Within r2SCAN+D3(BJ), monoclinic InCl<sub>2</sub>I (C2/m) is found to have a volume per atom of 36.2 A^3/atom. Within r²SCAN, orthorhombic Hf<sub>6</sub>Mn<sub>3</sub>Ni<sub>2</sub>Ir (Immm) is found to have a volume per atom of 15.9 A^3/atom. rhombohedral Ir<sub>4</sub>As<sub>4</sub>Se<sub>3</sub>S (R3) was studied in PBEsol, where its volume per atom equals 17.1 A^3/atom. Within PBEsol, orthorhombic Y<sub>2</sub>TiIn<sub>2</sub> (Immm) is found to have a volume per atom of 25.2 A^3/atom. In2Te (C2/m) (-3% biaxial strain in the (001) plane) was studied in HSE06, where its volume per atom equals 29.9 A^3/atom. Within PBEsol+D3, orthorhombic CaGe (Cmcm) is found to have a volume per atom of 23.6 A^3/atom. Experimentally, unstrained CdSe (P63mc) has a volume of 28.05 Å³/atom (diffraction). wurtzite cadmium(II) selenide (P6<sub>3</sub>mc) (+0.8% (11-20) biaxial strain) was studied in r²SCAN, where its volume per atom equals 29.1 A^3/atom. RbNa5H6 (P-62m) was studied in SevenNet-l3i5 (machine-learned potential), where its volume per atom equals 16.6 A^3/atom. cubic NaRa<sub>2</sub>O<sub>6</sub>Br (Fm-3m) (-1.5% (001) biaxial strain) was studied in LAK, where its volume per atom equals 14.7 A^3/atom. Within PET-OMat-S (machine-learned potential), tetragonal HfSc<sub>3</sub>Ta<sub>4</sub>Ga<sub>4</sub> (I4mm) is found to have a volume per atom of 19.5 A^3/atom. orthorhombic PdNiSi<sub>2</sub> (Pmn2<sub>1</sub>) was studied in MACE-MPA-0 (machine-learned potential), where its volume per atom equals 13.5 A^3/atom. monoclinic Cu<sub>2</sub>ZnSnSeTe<sub>3</sub> (Cm) was studied in PBEsol, where its volume per atom equals 26.6 A^3/atom. Within r²SCAN, orthorhombic InAl<sub>3</sub>P<sub>2</sub>As<sub>2</sub> (Amm2) is found to have a volume per atom of 22.9 A^3/atom. orthorhombic La<sub>2</sub>Au<sub>4</sub>ZnGaIn<sub>2</sub> (C222) was studied in AM05, where its volume per atom equals 22.2 A^3/atom. Zn2HgSbI3 (Pm) was studied in PET-OMAD-S (machine-learned potential), where its volume per atom equals 36.7 A^3/atom. Within HISS+SOC, trigonal Mg<sub>5</sub>ZnTe<sub>6</sub> (P-31m) is found to have a volume per atom of 25.7 A^3/atom. orthorhombic Ba<sub>2</sub>MgInAl<sub>6</sub> (C222) was studied in MS2, where its volume per atom equals 24.5 A^3/atom. YCuAl (P-62m) was studied in r²SCAN, where its volume per atom equals 19.0 A^3/atom. monoclinic Bi<sub>2</sub>TaNbO<sub>8</sub> (P2) was studied in HSE06, where its volume per atom equals 13.2 A^3/atom. In the lab, SrI2 (Pbca) shows a volume of 41.18 Å³/atom (diffraction). Within r²SCAN, hexagonal strontium diiodide (SrI<sub>2</sub>) (P-62m) is found to have a volume per atom of 38.6 A^3/atom. Experimentally, NaInSe2 (R-3m) has a volume of 23.79 Å³/atom (diffraction). Within PBEsol, trigonal NaInSe<sub>2</sub> (P-3m1) is found to have a volume per atom of 23.9 A^3/atom. Within PBEsol, La2PtSi2Ge (Pmm2) is found to have a volume per atom of 21.7 A^3/atom. Within HSE06, orthorhombic Sr<sub>2</sub>Y<sub>2</sub>LiAgSe<sub>6</sub> (Amm2) is found to have a volume per atom of 25.4 A^3/atom. La2RhNi2 (Immm) was studied in PET-OMat-S (machine-learned potential), where its volume per atom equals 19.8 A^3/atom.